Calculated properties

With r²SCAN, we obtain for Y2Zn3 (space group Immm) an atomic volume of 21.1 Å^3/atom. With HSE, we obtain for CuAlSnSe4 (space group I-4, #82) an atomic volume of 25.4 Å^3/atom. Experiment gives Fe2VSi (Fm-3m) a volume of 11.15 Å³/atom (diffraction). Calculations on Fe2VSi (space group Fm-3m, #225) with r²SCAN yield an atomic volume of 11.2 Å^3/atom. With r²SCAN+rVV10, we obtain for LiN2 (space group P63/mmc, #194) an atomic volume of 9.5 Å^3/atom. With r²SCAN, we obtain for Tb2Co2In (space group Cmmm, #65) an atomic volume of 21.0 Å^3/atom. With r²SCAN, we obtain for Mg3AsN (space group Pnma, #62) an atomic volume of 15.0 Å^3/atom. Calculations on ZnAlCrO4 (space group Imma) with r²SCAN+U yield an atomic volume of 9.9 Å^3/atom. Calculations on LaCuAsO (space group P4/nmm) with HSE yield an atomic volume of 18.0 Å^3/atom.